DFT results

Within r2SCAN+U, FeF3 in P42/mnm is found to have a volume of 12.8 Å³ per atom. When FeF3 (R-3c) is measured, the volume is 12.98 Å³/atom (diffraction). orthorhombic CsFeI₄ in Pnma, No. 62 was studied in r2SCAN+U+rVV10, where its net magnetic moment equals 0.00 μB per atom. Within PBE, orthorhombic Rb₂SiAs₂ in Ibam, No. 72 is found to have a computed least direct gap of 1.19 eV. Within the learned potential PET-OMATPES, at its own relaxed structure and not DFT's, rhombohedral Th₂Ta₂Fe₁₅ in R3̄m, No. 166 is found to have a volume in a learned potential, at its own relaxed structure of 14.59 Å³ per atom, a formation energy in a learned potential, at its own relaxed structures of 0.021 eV per atom and an energy above rivals in a learned potential, at its own relaxed structures of 49 meV per atom. Within r2SCAN, orthorhombic CeFe₂CP in Cmcm, No. 63 is found to have a volume of 13.8 Å³ per atom. hexagonal Ca₃Ru₆B₅ in P6̄m2, No. 187 was studied in r2SCAN, where its formation energy equals -0.31 eV per atom. Heusler ScPd₂Al was studied in r2SCAN, where its formation energy equals -0.97 eV per atom. tetragonal BaSr₂SnSe₄ in P4/mmm, No. 123 was studied in r2SCAN, where its computed band gap equals 0.85 eV. Within PBE, orthorhombic KH₃ in Cmcm, No. 63 is found to have a volume of 14.7 Å³ per atom. Within r2SCAN, trigonal CuIrS₃ in P3m1, No. 156 is found to have a density of 6.90 g/cm³, an energy above competing phases of 61 meV/atom and a cohesive energy of 4.38 eV/atom. Within r2SCAN, Ca2Pt3 in R-3m is found to have a formation energy of -0.86 eV per atom. tetragonal MnIr₄Zn₂Sn in P4/mmm, No. 123 was studied in r2SCAN, where its formation energy equals -0.28 eV per atom. Cs2SnAs2S6 in P-3m1 was studied in r2SCAN+rVV10, where its net magnetic moment equals 0.00 μB per atom. Within HSE06, tetragonal PbBiO₂Cl in P4/mmm, No. 123 is found to have a computed band gap of 1.99 eV. Experiment gives PbBiO2Cl (alloy, I4/mmm) a band gap of 2.55 eV (optical absorption edge). monoclinic CaCdSi₂O₆ in C2/c, No. 15 was studied in r2SCAN, where its shear modulus equals 46 GPa and its Young's modulus equals 119 GPa. Within HSE06, trigonal Ba₂PtOsN₂ in P3̄m1, No. 164 is found to have a computed band gap of 1.70 eV. tetragonal HeCoF₃ in I4/mcm, No. 140 was studied in PBEsol+U, where its strongest infrared line equals 514 cm⁻¹, its strength of the strongest infrared line equals 1070 km/mol per formula unit, its strength per volume of all the infrared lines equals 40.54 km/mol per Å³, its share of the strongest infrared line in the strength of all equals 47 % and its highest vibration at Γ, without the longitudinal shift equals 614 cm⁻¹. tetragonal CaBiO₂Cl in I4mm, No. 107 was studied in r2SCAN+rVV10, where its volume equals 18.2 Å³ per atom. Within r2SCAN, hexagonal La₃TaBi₂As₃ in P6₃/mcm, No. 193 is found to have a net magnetic moment of 0.00 μB per atom. cubic Hg₃Cl₂ in Pa3̄, No. 205 was studied in r2SCAN+rVV10, where its volume equals 34.1 Å³ per atom. triclinic LiV₃O₆ in P1, No. 1 was studied in r2SCAN+U, where its net magnetic moment equals 0.40 μB per atom. Within r2SCAN+rVV10, orthorhombic BeHF in Pmna, No. 53 is found to have a volume of 11.4 Å³ per atom. Within HSE06, rhombohedral BaLu₂SnO₆ in R3, No. 146 is found to have a net magnetic moment of 0.00 μB per atom. Within PBE, Na2PdO2 in Immm is found to have a volume of 13.4 Å³ per atom. Within r2SCAN, hexagonal Ti₃Tc₃Ge₂Si in P6̄2m, No. 189 is found to have a shear modulus of 120 GPa and a Young's modulus of 302 GPa. Within r2SCAN, orthorhombic CeIr₄PtSi₂ in Immm, No. 71 is found to have a density of 15.07 g/cm³, an energy above competing phases of 19 meV/atom, a cohesive energy of 6.74 eV/atom and a states at Fermi level of 0.53 per eV per atom. Within r2SCAN+U, Rb3NiO2(O2)2 in P-1 is found to have a net magnetic moment of 0.10 μB per atom. Within r2SCAN, cubic Ta₅Co₃Sn₄ in P4̄3m, No. 215 is found to have a net magnetic moment of 0.08 μB per atom. tetragonal Rb₂CdF₄ in I4/mmm, No. 139 was studied in AFQMC on cohesion (with the RPA's size correction), where its cohesive energy by AFQMC equals 3.61 eV per atom and its share of the cohesive energy that comes from correlation equals 30 %. monoclinic Eu₂HF₃ in P2₁/m, No. 11 was studied in r2SCAN+U, with Eu²⁺ and U = 5 eV, where its position of the lowest empty 4f level by r2SCAN+U equals 12.6 eV and its position of the highest filled 4f level by r2SCAN+U equals 1.8 eV. Within r2SCAN, orthorhombic GeTa₂O₆ in Pmn2₁, No. 31 is found to have a density of 7.76 g/cm³, an energy above competing phases of 144 meV/atom and a cohesive energy of 6.66 eV/atom. Within r2SCAN, monoclinic Si₄As₂S₁₁ in C2, No. 5 is found to have a net magnetic moment of 0.00 μB per atom.